compound  symmetry  system  method  remark  theoretical band gap [eV]  observed
FrKBr2  R-3m  on the lattice of FrKCl2  HSE  -  5.37  -
HfWS2Te2  No. 187  -  HSE  -  0.00  -
Fr2CsCuF6  Fm-3m  on the lattice of Fr2CsAgF6  LAK  -  2.22  -
Ti6SnPb  Amm2  -  HISS  -  0.00  -
TaRuAl  No. 63  -  LDA  -  0.00  -
Ba2WO5  No. 15  -  HSE  -  3.92  Ba2WO5 (Pnma): band gap = 3.9 eV (powder, UV-vis diffuse reflectance)
Ru2Ge  No. 189  -  HISS  -  0.00  -
Cd3HgS3Se  No. 6  -  HSE12s  -  1.43  -
ScHfN  P-6m2  -  HISS+SOC  -  0.00  -
Rb3K3OS2  Fmm2  -  HSE  -  2.40  -
TaNbCo2Si2  No. 115  (001)-plane biaxial strain: -0.75%  TASK  -  1.33  -
Ba2AuN  No. 160  -  mTASK  -  1.65  -
GePb10C  P3m1  -  GGA-PBEsol  -  0.00  -
B3N2As  No. 155  lattice fixed to that of B3N2P  SCAN0  -  2.89  -
H3OCl  No. 160  -  SCAN+rVV10  doubtful: it relaxed to a cell whose proportions differ from the given one's by over 8%  5.98  -
LuIrF6  No. 148  -  BLYP  -  2.05  -
ZrAuIn  No. 216  -  HSE12s  -  0.53  -
TaCr2C2N  No. 38  -  HSE  -  0.00  -
CsPbSb  No. 160  -  TPSSh  -  0.67  -
ZrSiC2  P63mc  -0.75% biaxial strain in the (0001) plane  HSE  -  1.52  -
AlSiS  No. 166  +1.5% (0001) biaxial strain, out-of-plane dimension fixed  r2SCAN+rVV10  -  1.40  -
AgSn4  Ccce  -  LDA  -  0.00  -
In4Bi3Sb  No. 215  -  HISS  -  0.00  -
CaZn2H3O3F3  No. 8  -  DD-r2SCANH  -  8.25  -
potassium metaarsenate (KAsO3)  No. 148  -  GW (G0W0 from r2SCAN)  -  5.92  -
Au2InSn  Pm  -  HSEsol  -  0.00  -
Cs3KAg4O4  P1  -  evGW@r2SCAN  -  3.30  -
Fe2Al3Ga  No. 5  +1% (001) biaxial strain, out-of-plane dimension fixed  MN15  -  2.02  -
ZrMo2Te6  P-31m  -  r2SCAN+rVV10  -  0.00  -
VWS4  No. 38  lattice fixed to that of NbWS4  HSE06+D3(BJ)  doubtful  0.00  -
Nb6Cr  No. 12  +1% strain along the [100] axis, no transverse cell relaxation  HSE12s  -  0.00  -
iron chromium sulfide (FeCr2S4)  No. 12  under an applied pressure of 6 GPa  r2SCAN-L  -  0.00  -